{"formula": "Al2 In2 N3 Sb1", "sg": "Pm, #6", "case": "biaxially strained by +1.5% in the (100) plane", "xc": "GGA-PBEsol", "remark": "without LO-TO splitting", "highest phonon wavenumber at q = 0 (without LO–TO splitting) [cm-1]": 691}
{"formula": "Al3 As5 Ga2", "sg": "Cm, #8", "case": "at p = 2 GPa", "xc": "HSE", "calculated E_g [eV]": 2.02}
{"formula": "Cu1 Sn1 Y1", "sg": "P4/nmm, #129", "xc": "PET-OMat-S (machine-learned potential)", "remark": "without LO-TO splitting", "highest phonon wavenumber at q = 0 (without LO–TO splitting) [cm-1]": 185}
{"formula": "Ni1 Sn2", "sg": "Fm-3m, #225", "xc": "HSE", "lowest optical phonon frequency at Γ (imaginary shown as negative) [cm-1]": 147.4}
{"formula": "IrNiCu", "sg": "I4mm", "case": "at 10 GPa", "xc": "GGA-PBEsol", "remark": "without LO-TO splitting", "highest phonon wavenumber at q = 0 (without LO–TO splitting) [cm-1]": 289}
{"formula": "Al2 N1 P5 Si2 Sr2", "sg": "P1, #1", "xc": "r²SCAN", "remark": "doubtful", "hole effective mass (harmonic mean over directions) [m_e]": 0.602}
{"formula": "platinum(IV) sulfide", "sg": "C2/m, #12", "xc": "rev-vdW-DF2", "atomic volume [Å^3/atom]": 19.3, "experiment": "PtS2 (P-3m1): volume = 18.26 Å³/atom (diffraction)"}
{"formula": "F2 I1 K1", "sg": "P63/mmc, #194", "xc": "GGA-PBEsol", "C44 [GPa]": -4.11}
{"formula": "O6 Os2 Sr1", "sg": "P-31m, #162", "case": "biaxially strained by +0.5% in the (0001) plane", "xc": "r2SCANh", "energy difference ΔE with respect to the unstrained lattice [meV/atom]": 0.594, "average in-plane stress (σ_xx + σ_yy)/2 (tensile > 0) [GPa]": 1.405}
{"formula": "Cs2AgAuTiS4", "sg": "C222", "case": "at 2 GPa", "xc": "HSE", "atomic volume [Å^3/atom]": 26.5}
{"formula": "RbLi2AsBr6", "sg": "R-3", "xc": "r2SCAN0", "calculated E_g [eV]": 4.80}
{"formula": "Cu1 Ga1 Se1 Te1", "sg": "Cc, #9", "xc": "GGA-PBEsol", "length of lattice vector a [Å]": 8.169, "lattice constant b [Å]": 8.169, "c [Å]": 7.024, "ρ [g/cm3]": 5.878, "average nearest-neighbor distance [Å]": 2.440, "angle β between the conventional lattice vectors a and c [deg]": 125.0}
{"formula": "Ga5 In1 P7 Sc1", "sg": "R3m, #160", "xc": "optB86b-vdW", "remark": "doubtful: it includes the strain energy of another functional's geometry", "E_form [eV atom⁻¹]": -0.43}
{"formula": "Al7As2Sb5", "sg": "R3m", "case": "+2% uniaxial strain along [11-20], other dimensions held", "xc": "r²SCAN", "lowest optical phonon frequency at Γ (imaginary shown as negative) [cm-1]": 33.44}
{"formula": "Sr2 Y1", "sg": "R-3m, #166", "case": "at the lattice parameters of Sr2Ca", "xc": "GGA-PBEsol", "mean density of states in a window of roughly ±0.2 eV centred on E_F [states/eV per atom]": 2.307, "Fermi-surface average of v_F [10⁵ m/s]": 1.430, "orientationally averaged unscreened plasma frequency [eV]": 1.844, "basal-plane Drude plasma energy ħω_p [eV]": 1.730, "Drude ħω_p (c-axis component) [eV]": 2.053, "direction-averaged ρλ [10⁻¹⁶ Ω m²]": 24.01}
{"formula": "barium peroxide", "sg": "Cmcm, #63", "case": "uniaxial strain ∥ [010]: -1.2%", "xc": "SevenNet-l3i5 (machine-learned potential)", "energy difference ΔE with respect to the unstrained lattice [meV/atom]": 0.079, "applied uniaxial stress (σ > 0 for tension) [GPa]": -0.094}